Computed values

Task: estimate the HSE06@PBE result for HgGa2Te4 in I-4.
Answer: theoretical direct gap Eg,dir 1.267 eV

Q: What does PET-MAD-S 1.6 (machine-learned potential) give for MgTe in F-43m?
A: The cell volume per atom is 33.7 Å^3/atom.
Experiment gives MgTe (P63mc) a volume of 33.00 Å³/atom (diffraction).

Task: estimate the PW91 result for LaLuO3 in P3m1.
Answer: electron effective mass m* 1.22 m_e

Q: What does PBE+U give for K3CoNi2F9 in C2/m?
A: The unit-cell edge length a is 5.780 angstrom, the cell parameter along the b axis is 5.781 angstrom, the c-axis lattice parameter is 12.25 angstrom and the β (conventional cell) is 90.00 deg.

Task: estimate the DFT (PBE) result for an atomically thin sheet of MoSe2 (remark: without LO-TO splitting).
Answer: highest optical phonon frequency at Γ 283 cm⁻¹

Q: What does GLLB-SC give for Pb2ZrTiO6 in P4mm?
A: The direction-averaged hole mass mh (harmonic mean) is 0.635 m_e.

Task: estimate the DFT (PBE) result for Nb3CN2 in Pmmm.
Answer: ρ_calc 8.045 g/cm3, average nearest-neighbor distance ⟨dNN⟩ 2.200 angstrom, unit-cell edge length a 3.138 angstrom, cell parameter along the b axis 4.443 angstrom and c-axis lattice parameter 9.439 angstrom

Task: estimate the vdW-DF result for Sr2HfSnO6 in I4/m (remark: doubtful).
Answer: direction-averaged hole mass mh (harmonic mean) 2.207 m_e